Simulation summary

According to DFT (LDA), NiSi [P2_13, cubic] (using the RuSi cell parameters) has a density of states within about 0.2 eV of the Fermi energy of 0.379 states/eV per atom.
At the DFT-PBEsol level, Nd2CuO4 [I4/mmm, tetragonal] (under biaxial strain of +1.5% in the (001) plane) shows a volume of 13.0 A^3/atom. As measured, unstrained Nd2CuO4 (I4/mmm) has a volume of 13.53 Å³/atom (diffraction).
At the MACE-MPA-0 (machine-learned potential) level, KCu4S3 [P4/mmm] shows a volume of 17.9 A^3/atom.
At the DFT-PBE level, AsPO5 [Cc] shows a lattice parameter b of 17.34 Å, a cell length c of 5.017 Å, a crystallographic density Dx of 2.896 g/cm³, a mean NN distance of 1.588 Å and a β (conventional cell) of 123.0 °.
According to GW (G0W0 from PBE), rutile ZnF2 [P42/mnm] has a calculated Eg (direct) of 6.848 eV. Experiment gives it a band gap of 7.0 eV.
According to DFT (r2SCAN), LaAlO3 [Imma, orthorhombic] (under biaxial strain of +1.2% in the (001) plane) has a volume of 11.1 A^3/atom. Experimentally, unstrained LaAlO3 (Pm-3m) has a volume of 11.11 Å³/atom (diffraction).
According to DFT-PBEsol, orthorhombic PdGe (under biaxial strain of -1% in the (010) plane) has a volume of 15.7 A^3/atom. Measurements on unstrained PdGe (Pnma) find a volume of 15.75 Å³/atom (diffraction).
At the r2SCAN+rVV10 level, a 2D form of TaWTe4 shows a density of states within about 0.2 eV of the Fermi energy of 0.594 states/eV per atom.
According to optB88-vdW, Mg3Au [P6_3/mmc, hexagonal] (under biaxial strain of -0.8% in the (0001) plane) has a volume of 20.3 A^3/atom. In the lab, unstrained Mg3Au (P63/mmc) shows a volume of 19.72 Å³/atom (diffraction).
According to hybrid DFT (HSE06), HfZrTi2O8 [Cmm2, orthorhombic] has a calculated Eg (direct) of 3.906 eV.
At the SevenNet-l3i5 (machine-learned potential) level, FeNiB2 [Pmc2_1, orthorhombic] (-0.75% [100] uniaxial strain) shows a strain-induced change in total energy of 0.252 meV/atom and a uniaxial stress σ (positive in tension) of -1.312 GPa.
At the PW91 level, rutile (TiO2) (strained +0.75% in shear between [100] and [001]) shows a mh* (harmonic average over directions) of 3.256 m₀. Experiment gives unstrained TiO2 (anatase, I41/amd) a hole mass of 0.8 m_e (298 K).
At the WC level, CoPt3Ge2Si2 [Pm] (on the lattice of CoNi3Ge2Si2) shows a calculated bandgap of 0.00 eV.
At the HSE06+D3(BJ) level, CuInS2 [P3m1, trigonal] shows a calculated bandgap of 0.00 eV. In experiments on CuInS2 (chalcopyrite, I-42d), the band gap is 1.55 eV (single crystal, optical absorption).
According to DFT (r2SCAN), perovskite NaZnF3 has a volume of 11.5 A^3/atom. Experiment gives it a volume of 11.72 Å³/atom (293 K, diffraction).
According to DFT-PBEsol, HgInAlTe4 [I-4, tetragonal] (+2.4% [110] uniaxial strain) has a strain-induced change in total energy of 2.348 meV/atom and a uniaxial stress σ (positive in tension) of 0.990 GPa.
According to GLLB-SC, Cd3ZnS3Se [Pm] (+2.25% uniaxial strain along [010]) has a calculated Eg (direct) of 2.293 eV.
According to PET-MAD-S 1.6 (machine-learned potential), NbW3CN3 [P3m1] has a K0 of 297 GPa.
At the DFT-PBE level, CsRbSc2Se4 [C2/m, monoclinic] (-0.5% [001] uniaxial strain) shows a mh* (harmonic average over directions) of 0.398 m₀, a strain-induced change in total energy of 0.140 meV/atom and a uniaxial stress σ (positive in tension) of -0.279 GPa.
At the REBO (force field) level, a 2D form of MoS2 (uniaxial strain εyy = +1.6%, y in-plane and ⊥ shortest lattice vector) shows a lowest optical-branch frequency at the BZ center (negative for an imaginary mode) of 281.7 cm^-1.
According to r2SCAN+rVV10, TaPBr [P-3m1, trigonal] has a density of states within about 0.4 eV of the Fermi energy of 0.410 states/eV per atom.
According to r2SCAN+rVV10, GeZnO2 [Pmc2_1, orthorhombic] (remark: doubtful: it includes the strain energy of another functional's geometry) has an E_form of -1.43 eV per atom.
At the LAK level, ScPb2PS6 [Fm-3m] (at 4 GPa) shows a calculated bandgap of 0.00 eV.
At the RPBE level, ferroelectric LiNbO3 [R3c] (-0.75% biaxial strain in the (0001) plane) shows a calculated Eg (direct) of 3.479 eV. As measured, unstrained LiNbO3 (R3c) has a smallest direct gap of 3.8 eV (single crystal, optical absorption).